Q: What does SevenNet-l3i5 (machine-learned potential) give for monoclinic Ir2PtPdSi4 (Pm)?
A: The volume is 15.0 Å³/atom.

Experimentally, Rh2P (Fm-3m) has a volume of 13.85 Å³/atom (diffraction).
Task: estimate the rSCAN result for antifluorite Rh2P.
Answer: volume 14.1 Å³/atom

Task: estimate the GGA-PBEsol result for orthorhombic InGaSTe (Fmmm) (at 3 GPa) (remark: doubtful: the k-mesh, or the interpolation on it, may be too coarse).
Answer: volume 23.1 Å³/atom

When Ga2O3 (C2/m) at ambient pressure is measured, the volume is 10.44 Å³/atom (273 K, diffraction).
Task: estimate the PBE+D3(BJ) result for corundum-type Ga2O3 (at 6 GPa).
Answer: volume 9.8 Å³/atom

When VPt2 (Immm) is measured, the volume is 14.39 Å³/atom (diffraction).
Q: What does vdW-DF-cx give for MoPt2-type VPt2?
A: The volume is 14.3 Å³/atom.

In experiments on HfN (Fm-3m), the volume is 11.53 Å³/atom (diffraction).
Q: What does GGA-PBE give for rock-salt HfN?
A: The volume is 11.8 Å³/atom.

Task: estimate the PET-OMat-S (machine-learned potential) result for MoZrN2 (P4/mmm).
Answer: volume 11.1 Å³/atom

Task: estimate the r2SCAN meta-GGA result for monoclinic RbAu3S2 (C2/m).
Answer: volume 28.1 Å³/atom

When unstrained Fe3Pt (Pm-3m) is measured, the volume is 12.97 Å³/atom (diffraction).
Q: What does GGA-PBEsol give for L12 Fe3Pt (+1% uniaxial strain along [001])?
A: The volume is 12.4 Å³/atom.

Q: What does r2SCAN meta-GGA give for orthorhombic In3Ga3PAs5 (Pmm2)?
A: The volume is 25.1 Å³/atom.

Q: What does PBE+U give for rhombohedral K2TlV3F12 (R-3m)?
A: The volume is 17.3 Å³/atom.

Q: What does PBE+D3(BJ) give for trigonal TaNBr (P-3m1) (+4.5% biaxial strain in the (0001) plane)?
A: The volume is 18.3 Å³/atom.

Q: What does optB88-vdW give for trigonal HfSTe (P3m1)?
A: The volume is 26.6 Å³/atom.

Task: estimate the r2SCAN meta-GGA result for trigonal MgZnO2 (P3m1) (at 5 GPa).
Answer: volume 11.4 Å³/atom

Q: What does PET-OMat-S (machine-learned potential) give for rhombohedral Te3MoO12 (R-3)?
A: The volume is 12.7 Å³/atom.

Task: estimate the GGA-PBE result for monoclinic Co2Pt2SiGe (Pm).
Answer: volume 13.3 Å³/atom

Task: estimate the MACE-MPA-0 (machine-learned potential) result for half-Heusler LaPtBi (F-43m).
Answer: volume 27.9 Å³/atom

Q: What does PET-OMAD-S (machine-learned potential) give for rhombohedral In2NSb (R3m)?
A: The volume is 23.6 Å³/atom.

Task: estimate the PET-OMAD-S+D3(BJ) (machine-learned potential) result for monoclinic InSe (C2/m) (+1.5% uniaxial strain along [010]).
Answer: volume 23.9 Å³/atom

Q: What does PET-OMAD-S (machine-learned potential) give for rhombohedral PbSc2B2O7 (R32) (+1% uniaxial strain along [0001])?
A: The volume is 16.6 Å³/atom.

Experiment gives InS (Pnnm) a volume of 23.29 Å³/atom (diffraction).
Task: estimate the r2SCAN+rVV10 result for InS (P-6m2).
Answer: volume 26.3 Å³/atom

Task: estimate the GFN1-xTB (tight binding) result for InAlPAs (R3m) (-2% biaxial strain in the (10-10) plane).
Answer: volume 22.9 Å³/atom

Task: estimate the GGA-PBEsol result for tetragonal Na2Li3F5 (I4/mmm) (-1.5% biaxial strain in the (001) plane).
Answer: volume 9.9 Å³/atom

Q: What does GGA-PBE give for hexagonal PdSi2 (P6_3/mmc)?
A: The volume is 15.3 Å³/atom.

Task: estimate the MACE-MPA-0 (machine-learned potential) result for monoclinic RbLaMn4As4 (C2/m).
Answer: volume 19.6 Å³/atom

Experimentally, unstrained Cs2SnCl6 (Fm-3m) has a volume of 30.97 Å³/atom (diffraction).
Q: What does GGA-PBEsol give for vacancy-ordered double perovskite Cs2SnCl6 (+2.4% biaxial strain in the (001) plane)?
A: The volume is 31.7 Å³/atom.

Task: estimate the PET-OMAD-S (machine-learned potential) result for tetragonal HfZrC2 (P4/mmm) (-3% uniaxial strain along [100]).
Answer: volume 12.3 Å³/atom

Q: What does PBE+U give for tetragonal K5Mn2FeO6 (I-42d)?
A: The volume is 19.2 Å³/atom.

Task: estimate the PET-OMat-S+D3(BJ) (machine-learned potential) result for orthorhombic HfZrTi2Se8 (C222) (-1.5% biaxial strain in the (010) plane).
Answer: volume 22.9 Å³/atom

Q: What does SevenNet-l3i5 (machine-learned potential) give for triclinic Ag4TeO5 (P-1)?
A: The volume is 14.9 Å³/atom.

When HAlO2 (Pmn21) at ambient pressure is measured, the volume is 7.05 Å³/atom (diffraction).
Q: What does PET-OMAD-S (machine-learned potential) give for orthorhombic HAlO2 (Pmn2_1) (at 10 GPa) (remark: doubtful)?
A: The volume is 6.7 Å³/atom.

Experimentally, unstrained ZnS (4-layer polytype, P63mc) has a volume of 19.81 Å³/atom (diffraction).
Task: estimate the GGA-PBE result for 4H-ZnS (+1.5% biaxial strain in the (0001) plane).
Answer: volume 20.6 Å³/atom